DFT results

Compound; Symmetry; System; Method; Remark; Result; experiment
RhPtCo3Al10; Pm; (001) biaxial strain, ε = +1.5%; GGA-PBEsol; -; "lattice constant a 5.056 Å; lattice constant b 4.217 Å; lattice constant c 11.42 Å; density 5.195 g/cm³; mean distance to the nearest neighbour 2.445 Å; shortest distance from Co to its first shell of neighbours 2.368 Å"; -
ordered PbS0.5Se0.5; -; sheet; r²SCAN; doubtful; electron affinity 2.69 eV; -
rock-salt titanium nitride; Fm-3m; (001) biaxial strain, ε = +1.5%; DFT-LDA; -; volume 9.4 Å³/atom; unstrained TiN (Fm-3m): volume = 9.49 Å³/atom (diffraction)
In2Ga3Sc3N8; Pm; -; PET-OMAD-S (machine-learned potential); without LO-TO splitting; highest zone-center phonon frequency 657 cm-1; -
WSi2C3; P3m1; -; GGA-PBEsol; -; "density 6.888 g/cm³; mean distance to the nearest neighbour 1.917 Å; lattice constant a 3.089 Å; lattice constant c 16.10 Å; mean distance from the W site to its 4 nearest neighbours 2.035 Å"; -
W2CSi; R-3m; at 1.5 GPa; r²SCAN; -; change in volume -0.552 %; -
PdZrP2; P4/nmm; -; GGA-PBE; -; formation energy -0.85 eV/atom; -
NaNbSe2; P63/mmc; -; GGA-PBEsol; -; "density 5.696 g/cm³; mean distance to the nearest neighbour 2.684 Å; lattice constant a 3.518 Å; lattice constant c 14.89 Å; mean distance from the Se site to its 7 nearest neighbours 2.833 Å"; a = 3.476, c = 15.366 Å (diffraction)